DFT results

Ba3 Sn2(0001) (R3̄); r²SCAN+rVV10; workfunction: 2.27 eV
Cu6 Sn5 (C2/c); r²SCAN+rVV10; bulk elastic modulus: 99 GPa [experimental value: bulk modulus 84.4 GPa (ultrasonic pulse-echo)]
Gd1 Li1 Mo2 O8 (I4̄); r2SCAN (remark: the magnetic order is undecided); net spin moment: 0.58 Bohr magnetons per atom
Al3 C4 Ta2 (P6₃/mmc); r2SCAN; ΔHf: -0.35 eV atom⁻¹